HISS run on Er2TeS (R-3m) finished: maximum spin magnetic moment on a single atom = 2.998 μ_B
r²SCAN run on Ca3NiO4 (R-3c) finished: maximum spin magnetic moment on a single atom = 1.369 μ_B
r²SCAN run on rhombohedral VNiLa2O6 (R-3, rhombohedral) (remark: not the ground state) finished: maximum spin magnetic moment on a single atom = 1.640 μ_B
HSE12s run on orthorhombic Co5IrSc6 (Cmmm, orthorhombic), +4.5% uniaxial strain parallel to [001] (remark: doubtful) finished: maximum spin magnetic moment on a single atom = 1.613 μ_B
PBEsol+SOC run on tetragonal americium oxychloride (AmOCl) (P4/nmm, tetragonal), +1.5% uniaxial strain parallel to [110] finished: maximum spin magnetic moment on a single atom = 5.650 μ_B, maximum magnitude of the site-projected orbital moment = 1.500 μ_B
GAM run on rhombohedral Ni2AgIO6 (R3, rhombohedral), +2% biaxial (0001) strain at constant perpendicular cell length (remark: not the ground state) finished: maximum spin magnetic moment on a single atom = 1.550 μ_B
MS-B86bl run on tetragonal MnMgSe2 (P4/mmm, tetragonal) (remark: not the ground state) finished: maximum spin magnetic moment on a single atom = 4.502 μ_B
HSE06 run on LiLa2RuO6 (P21/c), +1% uniaxial strain along [100] finished: maximum spin magnetic moment on a single atom = 2.128 μ_B [expt.: unstrained LiLa2RuO6 (P21/c): ordered moment 2.2 μB (powder, for Ru, neutron diffraction)]
PBEsol+SOC run on MnZn3Te2Se2 (Cmm2) (remark: not the ground state) finished: maximum spin magnetic moment on a single atom = 3.988 μ_B, maximum magnitude of the site-projected orbital moment = 0.035 μ_B
LDA run on orthorhombic NiCrSi (Pnma, orthorhombic), 90° spiral spin structure finished: maximum spin magnetic moment on a single atom = 0.837 μ_B
r2SCAN+rVV10 run on rhombohedral manganese tribromide (MnBr3) (R-3, rhombohedral), spins antiparallel between neighbouring (10-10) planes finished: maximum spin magnetic moment on a single atom = 3.869 μ_B, E − E_FM (FM-initialized reference) = -82.66 meV per Mn atom
r²SCAN run on UNCl (P4/nmm) finished: maximum spin magnetic moment on a single atom = 1.979 μ_B
r²SCAN run on BaBe2NiB2O6F2 (P-3) finished: maximum spin magnetic moment on a single atom = 1.702 μ_B
HSE06 run on cubic WCrPb2O6 (Fm-3m, cubic), +0.8% uniaxial strain parallel to [110] finished: maximum spin magnetic moment on a single atom = 2.665 μ_B
PBEsol run on HfFe2O (Cmmm), spins parallel finished: maximum spin magnetic moment on a single atom = 2.609 μ_B, density of states within about 0.4 eV of the Fermi energy = 0.706 states/eV per atom, near-E_F spin polarization = -32.03 %
HSE06 run on tetragonal VNaCs2ClF5 (I4mm, tetragonal), spins antiparallel between neighbouring (101) planes finished: maximum spin magnetic moment on a single atom = 1.866 μ_B
r²SCAN run on monoclinic MnCuBaTe3 (P21/m, monoclinic), lattice parameters set to BaCuMnSe3 values (remark: doubtful: the run may have ended in a false, metastable or unconverged electronic or spin state) finished: maximum spin magnetic moment on a single atom = 3.502 μ_B
r²SCAN run on rhombohedral UTlF6 (R-3, rhombohedral) finished: maximum spin magnetic moment on a single atom = 1.102 μ_B
AM05 run on triclinic CrVCa2F10 (P-1, triclinic), under 6 GPa finished: maximum spin magnetic moment on a single atom = 2.776 μ_B
HSE12s run on orthorhombic vanadium monotelluride (VTe) (Cmcm, orthorhombic), (001) biaxial strain, ε = -2% finished: maximum spin magnetic moment on a single atom = 2.554 μ_B
HSE06 run on monoclinic RhCrCoSe4 (Cm, monoclinic), ↑↑↓ finished: maximum spin magnetic moment on a single atom = 3.031 μ_B
PBEsol run on rhombohedral NbCr3Ag2S8 (R-3m, rhombohedral), parallel spin configuration finished: maximum spin magnetic moment on a single atom = 2.750 μ_B, density of states within about 0.4 eV of the Fermi energy = 0.376 states/eV per atom, near-E_F spin polarization = 36.86 %
PBEsol+U run on PdF2-type nickel fluoride (Pa-3, cubic), AFM ↑↑↓↓ finished: maximum spin magnetic moment on a single atom = 1.730 μ_B, energy relative to the FM-initialized state = -15.20 meV per Ni atom [expt.: NiF2 (rutile, P42/mnm): ordered moment 1.99 μB (powder, for Ni, neutron diffraction)]
BEEF-vdW run on trigonal MnYCsCl6 (P-31c, trigonal) finished: maximum spin magnetic moment on a single atom = 4.495 μ_B